When the (211) surface of La4S3 (I-43d) is calculated with DFT (r2SCAN), the surface energy σ is 0.9 J m⁻². When CuPt-ordered GaAs0.5P0.5 is calculated with hybrid DFT (HSE06), the calculated smallest direct band-gap energy E_g,dir is 1.81 eV, the calculated band gap including spin-orbit coupling is 1.71 eV, the calculated density is 4.71 g/cm³ and the formation energy ΔE_cp relative to the most competing phases is 11 meV atom⁻¹. Experimentally, GaAs0.5P0.5 (alloy, F-43m) has a band gap of 2.0 eV (300 K). Experimentally, GaAs0.5P0.5 (alloy, F-43m) has a smallest direct gap of 2.04 eV (polycrystal, 1e+17 carriers per cm³, 300 K, electroreflectance). When a (2 1 1)-oriented olivine-type Ca2GeS4 surface is calculated with r²SCAN+rVV10, the surface energy σ is 0.7 J m⁻². We ran r²SCAN, from the elastic constants on zinc-blende AlAs and found that its polycrystalline longitudinal sound velocity is 6.06 km s⁻¹, its S-wave velocity V_S of the polycrystalline aggregate is 3.49 km s⁻¹ and its Debye temperature θ_D calculated from elastic constants is 403 K. In experiments on it, the longitudinal speed of sound is 5.7 km/s (approximate, derived from GaAs/AlAs superlattice line frequencies with elastic model, along growth axis, Raman folded acoustic phonons) and the Debye temperature is 417 K (cubic, 300 K). We ran DFT-PBEsol on a (1 0 0)-oriented monoclinic Ba4Nb25O40 surface (P2/m, monoclinic) and found that its work function Φ is 3.1 eV. We ran DFT (r2SCAN) on orthorhombic Ta3Al (Cmcm, orthorhombic) and found that its magnetic moment per atom is 0.0 μB/atom. We ran r²SCAN+U on orthorhombic CuMg14CdO16 (Pmmm, orthorhombic) and found that its modulus of elasticity in shear is 116 GPa and its E is 282 GPa. We ran Boltzmann equation in r²SCAN+U on NiTeO3 (Pnma) (remark: without scattering by spins) and found that its κ_lat anisotropy ratio (max/min) at 300 K from BTE calculations using r2SCAN with a Hubbard U correction is 1.10, its smallest principal value of the lattice thermal conductivity tensor at 300 K from the Boltzmann transport equation with r²SCAN+U is 4.38 W/m-K and its average lattice thermal conductivity at 300 K (r2SCAN+U) is 4.54 W/m-K.